the bands' velocities (r2SCAN, with PBEsol's spin-orbit correction) run on CuHf3Sn3Ta2 (No. 193), spin-orbit: if heavy finished: ω_p (r2SCAN + SOC correction, if any) = 2.47 eV
r2SCAN meta-GGA run on PdZn3 (I4/mmm) finished: K_0 = 132 GPa
r2SCAN meta-GGA run on O9Rb4Re2 (No. 5) finished: rigidity modulus = 14 GPa, modulus of elasticity = 35 GPa
HSE06 hybrid DFT run on CaO5Tl8 (No. 166), carriers: both (remark: or more) finished: HSE06 electron effective mass along the heaviest direction = 50 m0
G₀W₀@r2SCAN run on V2SnC MAX phase (P63/mmc), start: r²SCAN finished: excited-electron lifetime at 2 eV from one-shot GW = 2.9 fs, electron λ_inel (2 eV, G₀W₀) = 0.8 nm, hot-hole lifetime at 2 eV (G0W0) = 5.0 fs, inelastic scattering length of holes at 2 eV in the G0W0 approximation = 1.8 nm, electron λ_inel (5 eV, G₀W₀) = 0.6 nm
DFT (PBEsol) run on TiV4C (I4/mmm) finished: K_0 = 211 GPa
r2SCAN+rVV10 run on Ta2W3Ge2Si8 (P4/nmm) finished: calculated band-gap energy = 0.00 eV
r2SCAN+U+rVV10 run on Ni2SiO6 (P-31m) finished: smallest vertical gap to the next band up among states near the conduction band edge = 0.54 eV, effective electron mass m_n* in the direction of lowest mass = 0.55 m0, electron effective mass in the heaviest direction = 0.61 m0, abs(E_c↑ − E_c↓) = 0.00 eV, splitting between the lowest and next conduction bands at the conduction band minimum = 0.67 eV, closest approach in energy of the top valence band to the next lower band around the VBM = 0.57 eV
r2SCAN meta-GGA run on orthorhombic magnesium germanium nitride (No. 33) finished: LTC in the direction of easiest heat flow at room temperature from the phonon Boltzmann equation at the r2SCAN level = 67.64 W/(m K)
r2SCAN+rVV10 run on AlMgSbTe (No. 160) finished: density = 4.00 g/cm^3, ΔE vs. competing phases = 55 meV/atom, cohesive energy = 3.29 eV atom⁻¹
r2SCAN meta-GGA run on AgPSe4Zn (No. 82) finished: r2SCAN-calculated ε_inf = 6.73
r2SCAN+U run on CoNiO2 (No. 123) finished: volume per atom = 9.4 Å3/atom
r2SCAN meta-GGA run on Nb9Ge2Sb (P-3c1), (10-11) surface finished: surface formation energy = 2.19 J/m²
r2SCAN meta-GGA run on rutile niobium dioxide (110) finished: electron work function = 3.85 eV
r2SCAN+rVV10 run on BiNiRh3Te3Y4 (01-12) (No. 160), no spin (remark: may be polar) finished: surface formation energy = 1.26 J/m²
HSE06 hybrid DFT run on Cs2O3Se2Si2 (No. 215) finished: enthalpy of formation = -2.02 eV atom⁻¹
r2SCAN meta-GGA run on O16Ta3Ti2V3 (No. 1) (remark: the magnetic order is undecided) finished: net magnetic moment μ = 0.00 μ_B/atom
r2SCAN meta-GGA run on O4SbY (001) (No. 2) finished: ionization potential (IP) = 5.78 eV
r2SCAN meta-GGA run on Sc4As3S (Cmmm) finished: net magnetic moment μ = 0.00 μ_B/atom
r2SCAN meta-GGA run on In4Se3 (tetraindium triselenide) (No. 62) finished: enthalpy of formation = -0.54 eV atom⁻¹
r2SCAN meta-GGA run on RuZn6 (No. 225), no spin finished: enthalpy of formation = -0.16 eV atom⁻¹
ensemble Monte Carlo (on r2SCAN's valleys corrected by HSE06) run on AgAs2Ga3S2 (No. 26), bands: hse06, direction: fastest, kelvin: 300, field: 100, length: 50 finished: average electron transit velocity for the first 50 nm traveled in a 100 kV/cm field = 4.00 10⁷ cm/s, Monte Carlo electron mobility along the field = 2100 cm2/V·s
r2SCAN meta-GGA run on Nd3Dy3Pb2C2 (R-3m), (01-12) surface finished: surface formation energy = 0.95 J/m²
r2SCAN meta-GGA run on AlGaZn4 (No. 164) finished: enthalpy of formation = 0.05 eV atom⁻¹
r2SCAN meta-GGA run on K3Ba4Mn12Ga4As16 (P-3m1), (10-10) surface finished: surface formation energy = 0.66 J/m²
r2SCAN meta-GGA run on ITe3Zr5 (No. 8) finished: current spin polarisation (positive for majority spin) = 0.00 %, min. plasma freq. over all directions = 2.01 eV, maximum plasma frequency over all directions = 2.67 eV, ρλ figure of merit = 34.9 10⁻¹⁶ Ω m², resistivity–mean free path product along the most favorable axis = 25.2 10⁻¹⁶ Ω m², product of bulk resistivity and mean free path along the least favourable axis = 46.4 10⁻¹⁶ Ω m²
r2SCAN meta-GGA run on Ir2Pa2Sn (No. 127) finished: enthalpy of formation = -0.92 eV atom⁻¹
r2SCANh run on CdP2 (cadmium diphosphide) (No. 98) finished: calculated band-gap energy = 1.49 eV [experiment: CdP2 (P43212): band gap = 2.02 eV (single crystal, 293 K)]
r2SCAN with the gap of HSE06, with independent particles run on MgO3Pd (No. 148) finished: 193 nm k value of the film = 2.35, film refractive index at 193 nm = 1.42
r2SCAN meta-GGA run on AlBS4Zn (No. 82) finished: r2SCAN-calculated ε_inf = 5.15
r2SCAN meta-GGA run on K4Zn7Sn6Sb10 (R3c), temperature: 300 finished: r2SCAN BTE lattice thermal conductivity along c at room temperature = 0.47 W/(m K)
r2SCAN+rVV10 run on As2O2S (No. 14) finished: density = 3.74 g/cm^3, ΔE vs. competing phases = 85 meV/atom, cohesive energy = 3.82 eV atom⁻¹